{"compound": "Ti₂HfBa₃O₉", "space_group": "#123", "system": "under 9 GPa", "method": "PBEsol", "remark": "doubtful", "harmonic average of the effective mass of holes over crystal directions [m_e]": 1.100}
{"compound": "Cr₃CAs", "space_group": "#63", "method": "PBE", "mean atomic volume [A^3/atom]": 11.3}
{"compound": "Sn₂GeSi", "space_group": "#115", "system": "-0.5% equibiaxial strain in (001)", "method": "PBE+D3", "calculated band-gap energy [eV]": 0.00}
{"compound": "clausthalite (PbSe)", "method": "B3PW91", "calculated band-gap energy [eV]": 1.11, "experiment": "band gap = 0.26 eV (halite, 298 K)"}
{"compound": "IrTi₃", "space_group": "#223", "system": "lattice parameters set to Ti₃Hg values", "method": "r2SCAN", "density of states within about 0.2 eV of the Fermi energy [states/eV per atom]": 1.404}
{"compound": "Nb₂HfPb₃O₉", "space_group": "#65", "system": "+2.4% equibiaxial strain in (001)", "method": "r2SCAN", "remark": "doubtful", "strain energy [meV/atom]": 16.90}
{"compound": "MgHgBa₂O₄", "space_group": "#123", "method": "PET-OMat-S (machine-learned potential)", "K_0 [GPa]": 51}
{"compound": "Rb3NbSe4", "space_group": "I-42m", "system": "at 1.5 GPa", "method": "HSE06@PBE", "calculated min. direct gap [eV]": 3.098}
{"compound": "HfSiO₄", "space_group": "#149", "method": "PBE", "formation energy from the elements [eV atom⁻¹]": -3.07, "experiment": "HfSiO4 (I41/amd): formation enthalpy = -2050 kJ/mol (powder, 298 K, drop solution calorimetry)"}
{"compound": "MnTe", "space_group": "P63/mmc", "system": "at 6 GPa", "method": "HSE06", "calculated band-gap energy [eV]": 0.00, "experiment": "MnTe (P63/mmc): band gap = 1.3 eV (roughly, an indirect gap, at liquid-helium temperature, on a bulk sample)"}
{"compound": "Zn₃S₂Te", "space_group": "#119", "method": "LDA", "remark": "without LO-TO splitting", "ω_max(Γ) [1/cm]": 330}
{"compound": "wurtzite AlN", "system": "uniaxially strained by +0.8% along [0001]", "method": "LDA", "harmonic average of the effective mass of holes over crystal directions [m_e]": 0.719, "strain energy [meV/atom]": 0.594, "uniaxial stress (tension positive) [GPa]": 2.632}